{"formula": "ordered Hf0.25Ti0.75O2", "sg": "Immm, No. 71", "case": "+2.4% biaxial strain in the (001) plane", "xc": "r2SCAN meta-GGA", "computed band gap [eV]": 2.23}
{"formula": "AlGaInN3", "sg": "Cc, No. 9", "xc": "GGA-PBEsol", "formation energy per atom [eV atom⁻¹]": -0.71}
{"formula": "HfAgTeSe", "sg": "R3m", "case": "at 8 GPa", "xc": "GGA-PBEsol", "volume [Å3/atom]": 20.6}
{"formula": "BiIn2F", "sg": "P4/nmm, No. 129", "case": "-1.6% biaxial strain in the (001) plane", "xc": "PBE+D3(BJ)", "lattice parameter a [angstrom]": 4.008, "density [g/cc]": 7.645, "average nearest-neighbor distance [angstrom]": 2.790, "minimum distance from F to its nearest neighbors [angstrom]": 2.463, "distance from fluorine to the furthest atom in its first coordination sphere [angstrom]": 2.463}
{"formula": "TiTa2C3", "sg": "I4/mmm, No. 139", "xc": "AM05", "remark": "doubtful: it includes the strain energy of another functional's geometry", "formation energy per atom [eV atom⁻¹]": -0.83}
{"formula": "ZnSnO3", "sg": "R32", "xc": "GGA-PBEsol", "formation energy per atom [eV atom⁻¹]": -1.61}
{"formula": "Si3CSn2", "sg": "P3m1, No. 156", "case": "+4.5% biaxial strain in the (0001) plane, other dimensions held", "xc": "SCAN", "remark": "doubtful: the average over energy may be far from the value at the Fermi level itself, and can even change the other way", "D(E) averaged from about 0.2 eV below to about 0.2 eV above E_F [states/eV per atom]": 0.081}
{"formula": "SnAgNi2", "sg": "Fm-3m, No. 225", "xc": "PET-OMat-S (machine-learned potential)", "formation energy per atom [eV atom⁻¹]": -0.05}
{"formula": "Hf3Ge2", "sg": "P4/mbm, No. 127", "case": "-1% biaxial strain in the (110) plane", "xc": "GGA-PBEsol", "volume [Å3/atom]": 18.1}
{"formula": "Sn2GeC", "sg": "I212121, No. 24", "case": "+1.2% biaxial strain in the (001) plane", "xc": "MS2", "computed band gap [eV]": 0.00}
{"formula": "2H-NbLiS2", "case": "-2.4% uniaxial strain along [11-20]", "xc": "GGA-PBEsol", "volume [Å3/atom]": 15.2, "lab value": "unstrained NbLiS2 (P63/mmc): volume = 15.49 Å³/atom (diffraction)"}
{"formula": "cubic titanium monocarbide", "xc": "SCAN", "volume [Å3/atom]": 10.1, "lab value": "volume = 10.13 Å³/atom (diffraction)"}